Crystal  Symmetry  System  Functional  Remark  Result  experimental value
delafossite CuInO2(11-20) slab  -  film 6.7 angstroms in thickness  vdW-DF-cx  -  EA 4.5 eV  -
WRuO4  Cmmm  (100) surface, 6.8 Å film  DFT (PBE)  -  E_surf 1.1 J m⁻²  -
NaBiO2  C2/c  (001) surface, 7.2 Å film  DFT (PBE)  -  EA 3.0 eV  -
Al2CO  P-6m2  P replacing C, 1-in-8 replacement  DFT (r2SCAN)  -  net spin magnetisation per cell 0.999 Bohr magnetons; highest spin moment of any atom 0.071 Bohr magnetons  -
θ-Al2O3  -  neutral vacancy on the Al sublattice (4-fold site), supercell of 30 atoms  HSE06@PBE  -  calculated largest eigenvalue gap in the neighborhood of the Fermi level 4.394 eV; calculated energy gap between occupied and unoccupied states 0.701 eV; net spin magnetisation per cell 2.999 Bohr magnetons; highest spin moment of any atom 0.449 Bohr magnetons  undoped Al2O3 (θ, C2/m): band gap 7.4 eV
alpha-Ti  P63/mmc  (11-20) surface, 4.4 Å film  DFT (PBEsol)  doubtful: it includes the strain energy of another functional's geometry  E_surf 2.3 J m⁻²  Ti (P63/mmc): mean surface energy 1.7 J/m²
SnGeSiN4  Cc  In substituting for Sn, 1 in 4  DFT (PBEsol)  -  ΔE_sub 1.4 eV  -
ordered Cd0.5Zn0.5Se(11-20) slab  P3m1  film 4.1 angstroms in thickness  DFT (PBEsol)  -  mean nearest-neighbor separation 2.421 Å; film thickness t from the outermost nuclear positions 2.708 Å; minimum atomic pair distance r_min 2.369 Å  -
Ti2HgSn  Pmmm  -  DFT (r2SCAN)  -  average DOS within approximately ±0.4 eV of the Fermi level 0.750 states/eV per atom  -
Fe12Pt2SiGe  I4/mmm  -  DFT (PBE)  -  mass density 9.804 g/cm3; mean nearest-neighbor separation 2.522 Å; unit-cell parameter a 5.326 Å; c 13.87 Å; average distance from Ge to its 12 nearest neighbors 2.570 Å; average distance from Si to its 12 nearest neighbors 2.544 Å  -
ordered BiBr2.5Cl0.5  -  free-standing 2D crystal  LAK  doubtful  EA 4.2 eV  -
CaPdPb  P-62m  -  DFT (r2SCAN)  -  unit-cell parameter a 7.925 Å; c 3.861 Å  a = 7.845, c = 3.883 Å (diffraction)
GeSi2N4(010) slab  P2_1/m  film 7.5 angstroms in thickness  DFT (PBEsol)  -  EA 4.9 eV  -
Ga3AlN2P2  P3m1  -  optB88-vdW  -  E_f -0.5 eV atom⁻¹  -
Fe3Co2NiSn6  Cmmm  -  DFT-LDA  doubtful: it includes the strain energy of another functional's geometry  E_f -0.1 eV atom⁻¹  -
TiMoCu2  Pmn2_1  -  DFT (PBE)  -  E_f 0.2 eV atom⁻¹  -
IrPtSi2  Pmc21  (010) surface, 12.0 Å film  DFT (PBEsol)  -  E_surf 2.4 J m⁻²  -
Co2Al3  C2/m  -  DFT (PBEsol)  -  average DOS within approximately ±0.2 eV of the Fermi level 0.533 states/eV per atom  -
PbBr2  P3m1  sheet, 2 layers  DFT-LDA  -  EA 4.7 eV  -
ordered Cd0.25Zn0.75S  P-43m  neutral Zn on the Cd site, vs. pure elements, 32 atoms/cell  DFT-LDA  doubtful: it includes the strain energy of another functional's geometry  formation enthalpy -0.1 eV  -
CdCl2  R-3m  free-standing 2D crystal, 2 layers thick  DFT (r2SCAN)  -  IP 8.4 eV  -
Al2In2GaAs5  Pm  -  DFT (PBEsol)  -  V/N 25 Å3/atom  -
chalcopyrite In0.5Ga0.5P(110) slab  -  film 8.0 angstroms in thickness  DFT (PBE)  -  EA 4.0 eV  -
Hf4Ti2SiGeO16  Pmmm  -  MACE-MPA-0 (machine-learned potential)  -  E_f -3.1 eV atom⁻¹  -